Computed values

BaHgSe2 (Pmc21) by r2SCAN meta-GGA -> calculated density 6.47 g cm⁻³, energy relative to competing phases -24 meV/atom, E_coh per atom 3.25 eV atom⁻¹
ZnMn4S8 (R-3m), (0001) surface by r2SCAN meta-GGA -> work function φ 4.9 eV
Cd₂Al₂S₅ (R3m, no. 160) by r2SCAN+rVV10 -> calculated density 3.84 g cm⁻³, energy relative to competing phases 158 meV/atom, E_coh per atom 3.75 eV atom⁻¹
YCI (C2/m, no. 12) by r2SCAN+D4 -> interlayer sliding barrier 0.71 meV/Å², sliding energy barrier (higher value if there are two interlayer gaps) 0.71 meV/Å²
ScAl₃N₄ (Cm, no. 8) by r2SCAN meta-GGA -> Eb (hydrogenic donor) 55.1 meV, donor Bohr radius 13.5 angstrom, static relative permittivity εr screening a point charge 9.6
Ti₂Ta₂NbC₅ (R3m, no. 160) by r2SCAN meta-GGA -> total magnetic moment per atom 0.0 μ_B/atom
c-boron nitride by G0W0 with the Bethe-Salpeter equation (from r2SCAN) -> lowest direct excitonic transition energy from G₀W₀ and the Bethe–Salpeter equation 11.26 eV, computed electron–hole binding energy counted in the optical gap E_opt 0.38 eV
CsYZnTe3 (Cmcm) by r2SCAN+rVV10 -> average volume per atom 36 Å³/atom; vs lab value: volume = 35.46 Å³/atom (153 K, diffraction)
Ca₂NiIrO₆ (P2₁/c, no. 14), neutral v_O center by r2SCAN meta-GGA -> change in total cell magnetization due to one vacancy 1.36 Bohr magnetons
platinum dinitride (Pa3̄, no. 205), Ru_Pt center by r2SCAN, against HSE06's band edges -> EA − EV 0.53 eV, min(ET − EV, EC − ET) for the deepest defect level 1.16 eV
NaNi₅Ge₃ (Cmcm, no. 63) by r2SCAN meta-GGA -> calculated density 6.86 g cm⁻³, energy relative to competing phases 20 meV/atom, E_coh per atom 4.24 eV atom⁻¹, D(EF) 0.42 per eV per atom
α-Ti (P63/mmc), dilute Sc solute by r2SCAN meta-GGA -> ΔH_sol(Sc on Ti site) 0.30 eV, Ti-site substitutional solution enthalpy of Sc at solute saturation 0.30 eV, change in supercell volume on replacing one titanium atom with scandium 5.6 Å3